{"compound": "lanthanum ruthenium selenide (La2RuSe)", "space_group": "#123", "method": "LDA", "density of states within about 0.2 eV of the Fermi energy [states/eV per atom]": 0.522}
{"compound": "barium calcium bismuth hydride (BaCaBiH)", "space_group": "#187", "method": "HSE06", "ΔEf [eV/atom]": -0.86}
{"compound": "rock salt yttrium antimonide", "method": "r²SCAN", "polycrystalline Poisson's ratio ν (Hill average)": 0.238, "polycrystalline longitudinal sound velocity [km/s]": 4.506, "transverse sound velocity vt of the polycrystalline aggregate [km/s]": 2.641, "ΘD (elastic) [K]": 280.8}
{"compound": "lithium strontium gold oxide (LiSr2AuO4)", "space_group": "#123", "method": "PBEsol", "remark": "without LO-TO splitting", "highest optical phonon frequency at Γ [cm-1]": 626}
{"compound": "potassium indium bromide (K3InBr4)", "space_group": "#139", "method": "LDA", "remark": "without LO-TO splitting", "highest optical phonon frequency at Γ [cm-1]": 140}
{"compound": "Nb4GaC2P", "space_group": "#187", "method": "PBEsol", "bulk modulus K [GPa]": 207}
{"compound": "NaMgAsO4", "space_group": "#82", "system": "at 20 GPa", "method": "PBEsol", "lowest ω_opt(Γ) (< 0 if imaginary) [cm-1]": 204.5, "orientationally averaged electronic relative permittivity εr,∞": 2.926, "directionally averaged long-wavelength refractive index": 1.711, "refractive index difference ne − no": -0.070}
{"compound": "zirconium tin platinum sulfide (Zr2Sn2PtS10)", "space_group": "#164", "method": "HSE06+D3(BJ)", "remark": "without LO-TO splitting", "highest optical phonon frequency at Γ [cm-1]": 384}
{"compound": "SrCu4P2", "space_group": "R-3m", "method": "HSE06", "lowest ω_opt(Γ) (< 0 if imaginary) [cm-1]": 72.30}
{"compound": "HfZr2ScGa4Sb4", "space_group": "#44", "method": "HSE06", "density of states within about 0.4 eV of the Fermi energy [states/eV per atom]": 0.457, "E_mix (ref. HfSc3Ga4Sb4 and HfZr3Ga4Sb4, both I4mm) [meV atom⁻¹]": 12.63}
{"compound": "double perovskite barium calcium tungstate", "space_group": "#225", "method": "BEEF-vdW", "remark": "without LO-TO splitting", "highest optical phonon frequency at Γ [cm-1]": 799, "experiment": "highest zone-centre phonon = 838 cm⁻¹ (powder, Raman)"}
{"compound": "Ti-Pt-Al compound TiPt4Al", "space_group": "#65", "system": "+3% biaxial strain in the (001) plane, other dimensions held", "method": "HSE06", "lowest ω_opt(Γ) (< 0 if imaginary) [cm-1]": 45.96}
{"compound": "ordered PbS0.2Se0.6Te0.2", "space_group": "#107", "method": "r²SCAN", "lattice constant a [Å]": 4.394, "c-axis length [Å]": 31.47, "D_calc [g/cm3]": 7.831, "⟨dNN⟩ [Å]": 2.952}
{"compound": "Mg-Ru-In-Ga compound Mg2RuInGa2", "space_group": "#12", "method": "LDA", "remark": "doubtful: it includes the strain energy of another functional's geometry", "ΔEf [eV/atom]": -0.20}
{"compound": "Ca-Sc-Ag compound Ca2ScAg3", "space_group": "#123", "method": "HSE06", "lowest ω_opt(Γ) (< 0 if imaginary) [cm-1]": 55.76}
{"compound": "zinc scandium tin nitride (ZnSc2SnN4)", "space_group": "#82", "method": "PBEsol", "average volume per atom [A^3/atom]": 13.8}
{"compound": "Hf-Sn compound Hf3Sn", "space_group": "#221", "method": "r²SCAN", "average volume per atom [A^3/atom]": 21.5}
{"compound": "ordered Cs0.5Na0.5MgAs", "space_group": "#99", "method": "PBEsol", "bulk modulus K [GPa]": 22}
{"compound": "NaSr2RbCl6", "space_group": "R3", "method": "PBEsol", "CBM effective mass [m_0]": 0.43}
{"compound": "ordered W0.5Mo0.5S2", "space_group": "#187", "method": "r2SCAN+rVV10", "average volume per atom [A^3/atom]": 18.1}
{"compound": "TaHfS3Se", "space_group": "P3m1", "method": "MGGAC", "density of states within about 0.2 eV of the Fermi energy [states/eV per atom]": 0.392}
{"compound": "Sr-Cu-Zn compound SrCuZn", "space_group": "#129", "method": "r²SCAN", "D_calc [g/cm3]": 5.101, "⟨dNN⟩ [Å]": 2.760, "lattice constant a [Å]": 4.379, "c-axis length [Å]": 7.353, "⟨dNN⟩ (Cu site, 4-fold coordination) [Å]": 2.526}
{"compound": "ordered In0.25Ga0.5Al0.25As", "space_group": "#115", "method": "GFN1-xTB (tight binding)", "average volume per atom [A^3/atom]": 23.9}
{"compound": "zinc hexafluorostannate (ZnSnF6)", "space_group": "#148", "method": "HSE06", "calculated direct band gap [eV]": 6.347}